DFT results

[vdW-DF3-opt1] tetragonal Mo1 Pd1 Zr4 (P4/mmm): electronic density of states near the Fermi level (within about 0.2 eV) = 1.225 states/eV per atom
[DFT (LDA)] rhombohedral ordered CdS₀.₄Se₀.₆ (R3m): calculated bandgap energy = 0.46 eV
[DFT (PBEsol)] monoclinic Pb2 Se5 Sn4 Te1 (C2) (remark: doubtful: it relaxed to a cell whose proportions differ from the given one's by over 8%): V/N = 27.7 Å^3/atom
[hybrid DFT (HSE06)] rhombohedral Mg2 Pb2 S5 Sn1 (R3m): calculated bandgap energy = 0.70 eV
[r²SCAN+D3(BJ)] GeO2 (Cc) (remark: doubtful: it includes the strain energy of another functional's geometry): formation enthalpy = -1.74 eV per atom [experimental value: GeO2 (phase not stated): formation enthalpy = -551 kJ/mol, or -1.9 eV/atom (298 K)]
[DFT (PBEsol)] trigonal Ir1 Pt2 (P-3m1): lowest optical-branch frequency at the BZ center (negative for an imaginary mode) = 82.67 cm⁻¹, basal-plane ρ_e-ph at 300 K = 9.386 micro-ohm cm, e-ph resistivity at 300 K (I ∥ c) = 10.31 micro-ohm cm, electron-phonon coupling strength λ = 0.481, electronic MFP λ_e (T = 300 K) = 5.195 nm
[DFT (r2SCAN)] WC-type MoP, +2.4% uniaxial deformation along [1-100], cell otherwise fixed (remark: without LO-TO splitting): ω_max(Γ) = 399 cm⁻¹ [experimental value: unstrained MoP (P-6m2): highest zone-centre phonon = 409 cm⁻¹ (single crystal, Raman at room temperature)]
[hybrid DFT (HSE06)] rhombohedral Ge1 In1 Te2 (R-3m), -1.5% (0001) biaxial strain: electronic density of states near the Fermi level (within about 0.2 eV) = 0.343 states/eV per atom, average electron speed at the Fermi level = 8.387 10⁵ m/s, average of the two in-plane principal stresses (tension taken as positive) = -1.141 GPa
[DFT (r2SCAN)] trigonal Cu1 I1 O6 Sr1 (P312) (remark: doubtful: two programs disagree under PBEsol): calculated bandgap energy = 1.17 eV
[DFT (PBEsol)] monoclinic Hg3 K6 O1 (C2/m), at a pressure of 2 GPa: electronic density of states near the Fermi level (within about 0.2 eV) = 0.517 states/eV per atom
[hybrid DFT (HSE06)] BaAg2Se2 (I4/mmm): calculated bandgap energy = 1.60 eV
[DFT (r2SCAN)] orthorhombic Ba1 Ga2 Pd2 Sn4 Sr1 (Amm2): formation enthalpy = -0.64 eV per atom